Computed values

PBEsol run on Sr2Pt2InSn3 (P1) finished: cell length a = 4.429 angstrom, cell parameter along the b axis = 6.144 angstrom, lattice constant c = 7.621 angstrom, density = 8.895 g/cm3, average nearest-neighbour interatomic distance = 2.868 angstrom, mean interatomic distance between indium and its 3 nearest neighbouring atoms = 2.810 angstrom
r²SCAN run on perovskite calcium titanium trioxide (Pnma, #62) finished: cell length a = 5.461 angstrom, cell parameter along the b axis = 7.639 angstrom, lattice constant c = 5.376 angstrom, density = 4.026 g/cm3, average nearest-neighbour interatomic distance = 2.036 angstrom, closest atom–atom distance = 1.955 angstrom [observed: a = 5.436, b = 7.639, c = 5.379 Å (298 K, diffraction, on the paper's own axes), density = 4.03 g/cm³ (orthorhombic perovskite)]
r²SCAN run on monoclinic tricalcium divanadate (Ca3V2O8) (C2/m, #12) finished: cell length a = 9.828 angstrom, cell parameter along the b axis = 5.497 angstrom, lattice constant c = 6.834 angstrom
r²SCAN run on tetragonal CuNi3La2As4 (P-4m2, #115) finished: cell length a = 4.273 angstrom, lattice constant c = 9.475 angstrom
r²SCAN run on monoclinic AlInTe3 (Cc, #9), Zn substituting for Al, 1 of 6 replaced finished: cell length a = 7.506 angstrom, cell parameter along the b axis = 13.12 angstrom, lattice constant c = 7.336 angstrom, ⟨dNN⟩ (dopant site, 4-fold coordination) = 2.657 angstrom, atomic volume change ΔΩ/Ω0 = -1.084 %
r²SCAN run on Mg3BN3 (P4/mmm), Ni substituting for B, 1 in 4 finished: cell length a = 3.083 angstrom, lattice constant c = 7.947 angstrom, ⟨dNN⟩ (dopant site, 2-fold coordination) = 1.719 angstrom, atomic volume change ΔΩ/Ω0 = 1.234 %
r²SCAN run on monoclinic Ti2ScKO6 (C2/c, #15), Ca substituting for Sc, 1 of 4 replaced finished: cell length a = 9.301 angstrom, cell parameter along the b axis = 11.62 angstrom, lattice constant c = 6.506 angstrom, ⟨dNN⟩ (dopant site, 4-fold coordination) = 2.221 angstrom, atomic volume change ΔΩ/Ω0 = 1.291 %
r2SCAN+D3(BJ) run on 1T-hafnium(IV) selenide (P-3m1, #164), S substituting for Se, 1 of 18 replaced finished: cell length a = 3.744 angstrom, lattice constant c = 6.199 angstrom, ⟨dNN⟩ (dopant site, 3-fold coordination) = 2.542 angstrom, atomic volume change ΔΩ/Ω0 = -0.561 %
r²SCAN run on tetragonal Al2PSb (I-42d, #122), Ge substituting for Sb, 1 of 10 replaced finished: cell length a = 5.813 angstrom, lattice constant c = 11.52 angstrom, ⟨dNN⟩ (dopant site, 4-fold coordination) = 2.475 angstrom, atomic volume change ΔΩ/Ω0 = -0.969 %
r²SCAN run on rhombohedral IrCoSr3O6 (R-3c, #167) finished: cell length a = 9.618 angstrom, lattice constant c = 11.01 angstrom [observed: a = 9.598, c = 11.138 Å (4 K, neutron powder diffraction)]
HSE06 run on tetragonal Tl2PdBr2Cl4 (I4/mmm, #139) finished: cell length a = 7.166 angstrom, lattice constant c = 10.12 angstrom, density = 5.219 g/cm3, average nearest-neighbour interatomic distance = 2.627 angstrom, closest atom–atom distance = 2.311 angstrom
r²SCAN run on trigonal Pd25Ge9 (P-3, #147), Al substituting for Ge (8-fold site), 1 of 9 replaced finished: cell length a = 7.394 angstrom, lattice constant c = 10.65 angstrom, ⟨dNN⟩ (dopant site, 8-fold coordination) = 2.544 angstrom, atomic volume change ΔΩ/Ω0 = -0.290 %
r²SCAN run on paramelaconite (Cu4O3), Be substituting for Cu (4-fold site), Be doping level: 6.25% finished: cell length a = 5.750 angstrom, lattice constant c = 9.756 angstrom, ⟨dNN⟩ (dopant site, 4-fold coordination) = 1.743 angstrom, atomic volume change ΔΩ/Ω0 = -2.721 %
r²SCAN run on Cd2HgS2Se (Imm2), As substituting for Se, 1 in 5 finished: cell length a = 4.169 angstrom, cell parameter along the b axis = 4.237 angstrom, lattice constant c = 18.11 angstrom, ⟨dNN⟩ (dopant site, 4-fold coordination) = 2.586 angstrom, atomic volume change ΔΩ/Ω0 = -0.211 %
r²SCAN run on monoclinic Sn2AgAs3 (Cc, #9), Ge substituting for As (site 1 of 3), 1 of 18 replaced finished: cell length a = 7.386 angstrom, cell parameter along the b axis = 12.92 angstrom, lattice constant c = 7.368 angstrom, ⟨dNN⟩ (dopant site, 4-fold coordination) = 2.618 angstrom, atomic volume change ΔΩ/Ω0 = -0.135 %
r²SCAN run on ZrPtPdIn (F-43m), Ge substituting for In, 1 in 8 finished: cell length a = 6.580 angstrom, ⟨dNN⟩ (dopant site, 8-fold coordination) = 2.740 angstrom, atomic volume change ΔΩ/Ω0 = -0.561 %
r²SCAN run on trigonal Pd8Ca3Ba (P3m1, #156), Y substituting for Ca (next to 4 Ca and 12 Pd), 1 of 9 replaced finished: cell length a = 5.483 angstrom, lattice constant c = 9.014 angstrom, ⟨dNN⟩ (dopant site, 16-fold coordination) = 3.219 angstrom, atomic volume change ΔΩ/Ω0 = -0.022 %
r²SCAN run on trigonal ZnMgO2 (P3m1, #156) finished: cell length a = 3.261 angstrom, lattice constant c = 5.128 angstrom, density = 4.278 g/cm3, average nearest-neighbour interatomic distance = 1.971 angstrom, mean interatomic distance between zinc and its 4 nearest neighbouring atoms = 1.980 angstrom
r²SCAN run on rhombohedral Ga3InN2Sb2 (R3m, #160) finished: cell length a = 3.837 angstrom, lattice constant c = 38.75 angstrom, density = 6.005 g/cm3, average nearest-neighbour interatomic distance = 2.250 angstrom, closest atom–atom distance = 1.909 angstrom
HSE06 run on KZnP (P63/mmc) finished: cell length a = 4.091 angstrom, lattice constant c = 10.22 angstrom, density = 3.038 g/cm3, average nearest-neighbour interatomic distance = 2.734 angstrom, closest atom–atom distance = 2.362 angstrom [observed: a = 4.09, c = 10.14 Å (diffraction)]
r²SCAN run on trigonal In6N4PAs (P3m1, #156), C substituting for N (site 3 of 4), 1 of 12 replaced finished: cell length a = 3.733 angstrom, lattice constant c = 18.94 angstrom, ⟨dNN⟩ (dopant site, 4-fold coordination) = 2.205 angstrom, atomic volume change ΔΩ/Ω0 = 0.305 %
r²SCAN run on Ti5In2N3 (R-3m), Pb substituting for In, 1 in 8 finished: cell length a = 3.065 angstrom, lattice constant c = 49.30 angstrom, ⟨dNN⟩ (dopant site, 12-fold coordination) = 3.024 angstrom, atomic volume change ΔΩ/Ω0 = 0.337 %
r²SCAN run on Pb6S5Se (P-3m1) finished: cell length a = 4.247 angstrom, lattice constant c = 20.81 angstrom
r²SCAN run on trigonal TaSc2Ba3O9 (P-3m1, #164) finished: cell length a = 5.850 angstrom, lattice constant c = 7.191 angstrom
r²SCAN run on orthorhombic Ga5AgCa6 (Cmmm, #65) finished: cell length a = 5.194 angstrom, cell parameter along the b axis = 15.59 angstrom, lattice constant c = 7.240 angstrom
rVV10 run on 1T-hafnium(IV) sulfide (P-3m1, #164) finished: cell length a = 3.668 angstrom, lattice constant c = 5.853 angstrom [observed: a = 3.63 Å (1T)]
r²SCAN run on La3TiSb5 (P63/mcm) finished: cell length a = 9.604 angstrom, lattice constant c = 6.333 angstrom [observed: a = 9.532 Å (295 K, powder X-ray diffraction)]
r²SCAN run on Ti2FePt (P4/mmm) finished: cell length a = 2.868 angstrom, lattice constant c = 6.844 angstrom
r²SCAN run on hexagonal BiNiLa (P63/mmc, #194), Cd substituting for Bi, 1 of 12 replaced finished: cell length a = 4.524 angstrom, lattice constant c = 16.89 angstrom, ⟨dNN⟩ (dopant site, 3-fold coordination) = 2.569 angstrom, atomic volume change ΔΩ/Ω0 = -0.476 %
r²SCAN run on monoclinic Ga2AuMg2 (C2/m, #12) finished: cell length a = 9.875 angstrom, cell parameter along the b axis = 3.609 angstrom, lattice constant c = 11.16 angstrom
r²SCAN run on BaPdS2 (Cmcm) finished: cell length a = 6.825 angstrom, cell parameter along the b axis = 10.71 angstrom, lattice constant c = 5.653 angstrom, density = 4.949 g/cm3, average nearest-neighbour interatomic distance = 2.569 angstrom, mean interatomic distance between sulfur and its 2 nearest neighbouring atoms = 2.371 angstrom
r²SCAN run on tetragonal Pt2Sc2Mg (P4/mbm, #127) finished: cell length a = 7.467 angstrom, lattice constant c = 3.426 angstrom, density = 8.771 g/cm3, average nearest-neighbour interatomic distance = 2.761 angstrom, closest atom–atom distance = 2.730 angstrom